Computed values

crystal  space group  system  measured  functional  remark  result
hafnium niobium carbide HfNbC2  Imma, No. 74  -  -  MACE-MPA-0 (machine-learned potential)  -  ΔE_f -0.81 eV/atom
simple cubic Ge  Pm-3m  -  Ge (Fd-3m): shear modulus = 54.8 GPa, Young's modulus = 131.6 GPa (isotropic aggregate from single-crystal data)  DFT-r2SCAN  -  N(E) within ~0.2 eV of E_F 0.438 states/eV per atom; Fermi velocity averaged over the Fermi surface 14.69 10⁵ m/s; G_H 30.69 GPa; Young's modulus (Voigt–Reuss–Hill average) 81.78 GPa; elastic tensor component C11 169.7 GPa; elastic tensor component C12 37.07 GPa
BaPbCrNbO6  F-43m, No. 216  -  -  DFT-PBEsol  -  magnetic moment 0.30 μB/atom
SbGaB2N4  Amm2  -  -  DFT-PBEsol  -  ρ 5.712 g/cm^3; average nearest-neighbor distance 1.696 Å; lattice parameter along the a axis 2.808 Å; length of lattice vector b 5.984 Å; lattice constant c 9.311 Å; mean bond length between the Sb site and its 4 nearest neighbours 2.196 Å
rutile MgF2  P42/mnm  -4.5% uniaxial strain along [100]  unstrained MgF2 (P42/mnm): band gap = 12.4 eV (reflectance)  HSE06@PBE  -  computed electronic band gap 9.42 eV
In4TeSeS2  -  sheet  -  WC  -  computed E_g^dir 1.150 eV
ordered NbAs0.125P0.875  C2, No. 5  -  -  PET-MAD-S 1.6 (machine-learned potential)  -  volume per atom 16.2 Å^3/atom
tungsten ruthenium iridium oxide WRuIr2O8  Pmmm, No. 47  -  -  LAK  doubtful: it includes the strain energy of another functional's geometry  ΔE_f -1.42 eV/atom
T-La2CuO4  I4/mmm, No. 139  -  -  vdW-DF-cx  -  computed electronic band gap 0.00 eV
TiMoCN  R3m  -  -  PET-OMat-S (machine-learned potential)  without LO-TO splitting  highest-frequency Γ mode without LO–TO splitting 661 cm⁻¹
strontium titanium niobium oxide Sr2TiNbO6  I4/m, No. 87  -  -  DFT-PBE  -  lattice parameter along the a axis 5.646 Å; lattice constant c 8.027 Å; ρ 5.347 g/cm^3; average nearest-neighbor distance 2.139 Å; shortest Nb–neighbor distance in the first coordination shell 2.014 Å; longest Nb–neighbour distance in the first coordination sphere 2.016 Å
ScInSi2O7  C2  at 12 GPa  -  mBJ  -  computed E_g^dir 6.149 eV
HfPbGeSiO8  P2, No. 3  -  -  DFT-PBEsol  -  ΔE_f -2.09 eV/atom
HfGeO4  P-42_1m, No. 113  +1.2% isotropic strain within the (001) plane  -  DFT-PBEsol  -  relative change in the (001) interplanar spacing -0.753 %
ferroelectric LiNbO3  R3c, No. 161  -1.5% isotropic strain within the (10-10) plane  unstrained LiNbO3 (R3c): smallest direct gap = 3.8 eV (single crystal, optical absorption)  HSE06@PBE  -  computed E_g^dir 5.452 eV
lutetium silver zinc phosphide LuAgZnP2  P3m1, No. 156  -  -  DFT (LDA)  doubtful: the gap is so narrow that the bands may be inverted  average electron effective mass 0.34 mₑ
hafnium niobium nitride HfNbN2  P-6m2, No. 187  -  -  PET-OMat-S (machine-learned potential)  -  softest optical mode frequency at q = 0 (negative if unstable) 150.3 cm⁻¹
Hg3S2Se  C2, No. 5  -  -  PET-OMAD-S+D3(BJ) (machine-learned potential)  without LO-TO splitting  highest-frequency Γ mode without LO–TO splitting 328 cm⁻¹
Ba-Ru-Mn-Bi compound Ba2RuMnBi4  I-4m2, No. 119  +0.5% isotropic strain within the (001) plane  -  DFT-PBE  doubtful  volume per atom 31.3 Å^3/atom
hafnium tantalum selenide HfTaSe4  -  two-dimensional crystal, biaxial in-plane strain ε = +1%  -  DFT-PBE  -  electron work function 4.88 eV
niobium vanadium oxide NbV3O8  Pmmm, No. 47  shear strain of +4.5% between the [100] and [010] directions  -  DFT-PBE  -  magnetic moment 0.31 μB/atom
cadmium manganese sulfide CdMnS2  R3m, No. 160  -  -  DFT-PBE  not the ground state  ρ 3.994 g/cm^3; average nearest-neighbor distance 2.455 Å; lattice parameter along the a axis 4.092 Å; lattice constant c 19.91 Å; mean bond length between the S site and its 4 nearest neighbours 2.502 Å
Sb2Pb2O7  Fd-3m  -2% uniaxial strain along [110]  -  DFT-PBE  -  computed electronic band gap 0.00 eV
Na3AgS2  Ibam  -0.5% biaxial strain in the (001) plane  Na3AgS2 (Ibam): a = 6.38, b = 12.581, c = 6.896 Å (diffraction, on the paper's own axes)  DFT-PBEsol  -  lattice parameter along the a axis 6.324 Å; length of lattice vector b 12.38 Å; lattice constant c 6.942 Å; ρ 2.945 g/cm^3; average nearest-neighbor distance 2.553 Å; shortest S–neighbor distance in the first coordination shell 2.354 Å